Simulation summary

formula	space group	method	remark	result	expt.
tetragonal strontium dicarbide	I4/mmm	PBE	-	V/N 19.2 Å³/atom	volume 19.09 Å³/atom (diffraction)
MgZnTe2	P-4m2	PBE0	-	calculated lowest direct band-gap energy E_dir 3.161 eV	-
Ti2CrCN2	P3m1	MACE-MPA-0 (machine-learned potential)	-	lowest optical-branch frequency at the BZ center (negative for an imaginary mode) 116.5 cm-1	-
Mg3GeO4	Cm	vdW-DF	doubtful: it includes the strain energy of another functional's geometry	formation energy per atom -2.36 eV atom⁻¹	-